compound; symmetry; system; experiment; method; remark; result
orthorhombic CoCr₃; Pmmm; -; -; LDA; -; "density of states within about 0.2 eV of the Fermi level 1.151 states/eV per atom; mean Fermi velocity 3.091 10⁵ m/s"
Cd4S3Se; P-4m2; -; -; GGA-PBEsol; doubtful; static dielectric constant 10
monoclinic AgSe₂Y; P2/m; -; -; GGA-PBEsol; -; electron effective mass 0.42 m_e
hexagonal Al₂HfTiZn₄; P6̄m2; -; -; HSE; -; density of states within about 0.2 eV of the Fermi level 0.425 states/eV per atom
Al5P2Sb3; R3m; -; -; PBE0-1/3; -; calculated band gap 2.2 eV
Mg2LiInSe4; Cm; -; -; MACE-MPA-0 (machine-learned potential); -; volume 27 Å³/atom
tetragonal Al₃Cu₂Nb; P4/mmm; -; -; r2SCAN+SOC; -; formation energy -0.3 eV/atom
orthorhombic molybdenum trisulphide; Imma; biaxial ε∥ = -1%, (001) plane; -; HSE; without LO-TO splitting; highest zone-center phonon 476 cm-1
rhombohedral KTO; R3̄; -; KTaO3 (perovskite, Pm-3m): formation enthalpy = -1408 kJ/mol (powder, calorimetry); MACE-MPA-0 (machine-learned potential); -; formation energy -2.8 eV/atom
BN; Fm-3m; -; BN (F-43m): volume = 5.91 Å³/atom (diffraction); r2SCAN+D3(BJ); -; volume 5 Å³/atom
tetragonal CdF₆Tl₂Zn; P4/mmm; -; -; DD-RSH-CAM+SOC; -; calculated band gap 6.4 eV
monoclinic AgCu₃Rh; P2/m; -; -; r²SCAN; -; volume 13 Å³/atom